Within PBEsol, TaMo3Ir2Co2 [Fmm2] is found to have an enthalpy of formation of -0.20 eV atom⁻¹.

tetragonal Al4 In1 N2 P3 [I-4m2] (keeping the GaAl4N2P3 lattice) was studied in PBEsol, where its 589 nm reflectivity equals 28.37 %, its index of refraction n for 589 nm light equals 3.245, its k (589 nm) equals 0.318, its index of refraction n for 193 nm light equals 2.089 and its k (193 nm) equals 2.477.

Within PBEsol, tetragonal Cd1 Pb2 S1 Se2 [I4mm] is found to have an enthalpy of formation of -0.50 eV atom⁻¹.

Ir4Pt6Ni2CuAu3 [P1] (at 1.5 GPa) was studied in PBEsol, where its electronic DOS in a window of about ±0.4 eV centered on the Fermi energy equals 1.170 states/eV per atom.

hexagonal tungsten(IV) selenide (WSe2) [P-6m2] (at 8 gigapascals) was studied in r2SCAN+D3(BJ), where its hole effective mass (harmonic mean over directions) equals 1.006 mₑ. When WSe2 (1H monolayer, P63/mmc) is measured, the hole mass is 0.42 m_e (monolayer, doped, scanning SET compressibility).

Within PBEsol, wurtzite zinc telluride (initial structure: wurtzite) is found to have a calculated VBM–CBM gap of 1.27 eV. Measurements on ZnTe (P63mc) find a band gap of 2.3 eV (nanostructure, micro-photoluminescence of single nanowires at room temperature).

rhombohedral Ca-Cd-Pb compound Ca4CdPb2 [R-3m] was studied in r2SCAN, where its compression modulus equals 33 GPa.

Within GW (G₀W₀@HSE06), chalcopyrite AISe (under uniaxial strain of +0.8% in the [001] direction) is found to have a calculated direct band gap of 0.989 eV and a median optical excitation energy of 5.151 eV. Experiment gives unstrained AgInSe2 (chalcopyrite, I-42d) a band gap of 1.24 eV.